Zr3C2Sn (P63/mmc): calculated and measured properties

Lattice constant c: calculated: r2SCAN 20.01 Å | measured: 19.88 Å; 19.876 Å
Lattice constant a: calculated: r2SCAN 3.37 Å | measured: 3.36 Å